First-principles data

compound  symmetry  system  theory  remark  result  lab value
orthorhombic KCuSe  Cmcm  -  HSE12s  without LO-TO splitting  ω_max(Γ) 303 cm⁻¹  -
tetragonal Nb₃Pd₂  I4/mmm  +3% equibiaxial strain in (001), other strain components zero  PET-OMat-S (machine-learned potential)  -  strain energy 34.24 meV atom⁻¹; mean in-plane stress σ_∥ (positive = tensile) 10.09 GPa  -
orthorhombic GaCl  Cmcm  uniaxial strain ∥ [001]: +1.6%, transverse dimensions constant  optB88-vdW  doubtful: the pseudopotential, basis or grid may have caused an error; without LO-TO splitting  ω_max(Γ) 307 cm⁻¹  -
tetragonal TaTi₂W₃  P4/mmm  -  PBEsol  -  electronic density of states near the Fermi level (within about 0.2 eV) 1.297 states/eV per atom; VRH shear modulus G 56.75 GPa; aggregate Young's modulus Y (VRH) 156.8 GPa; C11 297.9 GPa; C12 180.6 GPa; C13 183.3 GPa  -
orthorhombic CoSnPb  Ima2  -  HSE06  -  formation energy 0.37 eV atom⁻¹  -
CaHOBr  P63mc  -  PBEsol  -  calculated minimum direct band gap 4.436 eV  -
trigonal Cd₂Mg₂SeTe₃  P3m1  -  HISS+SOC  -  calculated minimum direct band gap 2.057 eV  -
trigonal La₂O₂Te  P3̄m1  -  HISS  -  average volume per atom 22.4 Å³ per atom  La2O2Te (I4/mmm): volume 22.26 Å³/atom (diffraction)
Zr2AgAl3  R-3m  -  r2SCAN  -  phonon-induced electrical resistivity parallel to the basal plane at 300 K 40.82 uOhm cm; phonon-limited resistivity along the c axis at 300 K 42.38 uOhm cm; electronic mean free path ℓ at 300 K 5.338 nm  -
B2 CaPd  -  -  LDA  -  electronic density of states near the Fermi level (within about 0.4 eV) 0.366 states/eV per atom  -
tetragonal MgGa₂SnAs₄  I4̄2m  -  PET-MAD-S 1.6 (machine-learned potential)  -  formation energy -0.40 eV atom⁻¹  -
orthorhombic CoCuPd₈  Cmmm  -  GAM  -  average volume per atom 15.3 Å³ per atom  -
monoclinic FeBiTe  P2₁/c  -  r2SCAN  -  directional harmonic mean hole mass ⟨1/m_h*⟩⁻¹ 0.514 m0  -
HfZr3Br8  R3m  -  SevenNet-0+D3(BJ) (machine-learned potential)  -  average volume per atom 25.6 Å³ per atom  -
cubic Rh₃Pt  Pm3̄m  -  HSE06  -  electronic density of states near the Fermi level (within about 0.2 eV) 1.012 states/eV per atom; Fermi velocity averaged over the Fermi surface 5.456 10⁵ m/s  -
tetragonal Cu₂ZnGeTe₄  I4̄  (001)-plane biaxial strain: -1%  r2SCAN  -  lowest Γ-point phonon frequency excluding acoustic modes (imaginary reported as negative) 56.09 cm⁻¹  -